Mn₂NiAu (110) (No. 123), 6.3 Å thick film by DFT-PBE => electron work function 4.5 eV
orthorhombic germanium monosulfide (No. 62), atomically thin sheet, 2L by PBE0@PBE => theoretical lowest direct bandgap 2.798 eV [expt.: bulk GeS (Pnma): smallest direct gap 1.59 eV (single crystal, 295 K, photoreflectance)]
PbSnCl₄ (No. 31) by revTPSS => electron effective mass 0.85 m_e
alpha-iron (001), 9.9 Å thick film by DFT-PBE => electron work function 3.9 eV [expt.: work function 4.67 eV ((001) face)]
Mg₂PbO₄ (No. 227) by MACE-MPA-0 (machine-learned potential) => G_Hill 53.96 GPa, Hill Young's modulus EH 141.5 GPa, C11 165.7 GPa, C12 104.2 GPa, C44 78.61 GPa, highest Γ-point phonon frequency of the simulation cell 576.7 cm-1
TiAl2 (Cmmm), (010) surface, 18.1 Å film by RPBE (remark: doubtful: it includes the strain energy of another functional's geometry) => surface formation energy 1.5 J m-2
AlGa₃PAs₃ (No. 6) by PET-OMat-S (machine-learned potential) => average volume per atom 23 A^3/atom
In₂CTe (No. 160), P_C defect, 1/7 substitution by DFT-PBE (remark: doubtful) => cell parameter along the c axis 22.17 Å, change in cell volume per atom 3.627 %
alpha-germanium telluride (11-20), 16.9 Å thick film by DFT-PBEsol => conduction band minimum below the vacuum level 4.1 eV [expt.: GeTe (R3m): electron affinity 4.2 eV (2e+20 carriers per cm³, from Al-Al2O3-GeTe junction, tunnelling)]
chalcopyrite copper aluminum diselenide (110), 7.9 Å thick film by DFT-PBEsol => valence band maximum below the vacuum level 5.4 eV
Al3Ga3P2As3Sb (Cm) by DFT-PBEsol => heat of formation -0.3 eV per atom
copper (111) (No. 225), 8.3 Å thick film by DFT-PBEsol => electron work function 4.9 eV [expt.: work function 4.76 eV ((111) face, photoelectric)]
SnGe2SeTe2 (P3m1), S substituting for Te (3-fold site), 1 in 8 by revTPSS (remark: doubtful: it includes the strain energy of another functional's geometry) => substitution energy -0.1 eV
1T-tantalum disulfide (No. 164), atomically thin sheet, 1L nanosheet by PET-OMat-S (machine-learned potential) (remark: doubtful: it includes the strain energy of another functional's geometry) => heat of formation -1.0 eV per atom
Si5C3Ge2 (Cm) by DFT (r2SCAN) => heat of formation 0.2 eV per atom
W₂Nb₂SeS₃Te₄ (No. 156) by optB88-vdW (remark: doubtful: it includes the strain energy of another functional's geometry) => energy relative to the composition-weighted average of WNbS₂Te₂ and WNbSe₂Te₂ in their P3m1 forms 5.894 meV per atom
CaY₂Te₃Se (No. 6) by DFT-PBEsol => hole effective mass (harmonic mean over directions) 0.298 m_e, G_Hill 24.20 GPa, Hill Young's modulus EH 59.84 GPa, highest Γ-point phonon frequency of the simulation cell 209.4 cm-1, energy relative to the composition-weighted average of CaY₂Te₄ and CaY₂Se₄ in their P2/m forms 5.085 meV per atom, VRH Poisson's ratio 0.236
SnGe₂Se₂Te (11-20) (No. 156), 4.1 Å thick film by HSEsol => valence band maximum below the vacuum level 5.4 eV
HfZrSe₄ (No. 11) by HSE03 => theoretical band gap Eg 0.6 eV
Ga3Al2Sb5 (R3m), (11-20) surface, 6.6 Å film by DFT-PBE => valence band maximum below the vacuum level 4.7 eV
RuGe2, (111) film, about 14 Å thick, with Si for the outermost Ge by DFT-PBE => electron work function 4.8 eV
C11b molybdenum disilicide (001), 15.7 Å thick film by DFT (r2SCAN) => theoretical band gap Eg 0.0 eV
YLuSi₂O₇ (No. 5) by mBJ => electron effective mass 1.97 m_e
Mg₂ZnPd (No. 225) by WC+SOC => average DOS within approximately ±0.2 eV of the Fermi level 0.307 states/eV per atom, average band velocity magnitude at EF 10.98 10⁵ m/s
rammelsbergite (nickel diarsenide) (No. 58), (100)-oriented surface, 11.8 Å thick film by DFT-PBE (remark: doubtful: it includes the strain energy of another functional's geometry) => surface formation energy 1.2 J m-2
manganese(III) chloride (No. 153) by r²SCAN+rVV10 (remark: not the ground state) => theoretical band gap Eg 0.4 eV
Si₂AsP (No. 8) by PBE+D3(BJ) => lattice constant a 15.44 Å, cell parameter along the b axis 3.597 Å, cell parameter along the c axis 9.217 Å, theoretical density 3.257 g/cc, average nearest-neighbour interatomic distance 2.305 Å, ∠(a, c) of the conventional cell 104.5 degrees
In₂AlAs₃ (No. 119) by DFT-PBEsol => lattice constant a 4.205 Å, cell parameter along the c axis 17.84 Å, theoretical density 5.069 g/cc, average nearest-neighbour interatomic distance 2.552 Å, closest atom–atom distance 2.487 Å
TaV₃P₄ (No. 8) by DFT-PBEsol => heat of formation -0.9 eV per atom
4H-silicon carbide (10-10), H-capped slab of thickness 5.3 Å by DFT-PBE => theoretical band gap Eg 3.2 eV [expt.: bulk SiC (4H, P63mc): band gap 3.26 eV (indirect)]
VTiO₄ (100) (No. 65), 6.5 Å thick film by DFT-PBE => average nearest-neighbour interatomic distance 1.834 Å, extent of the slab's atomic coordinates along the surface normal 6.099 Å, closest atom–atom distance 1.740 Å
CuGaSeTe (No. 24), Sb_Se defect, 1/8 substitution by DFT-PBE => theoretical E_LUMO − E_HOMO 0.000 eV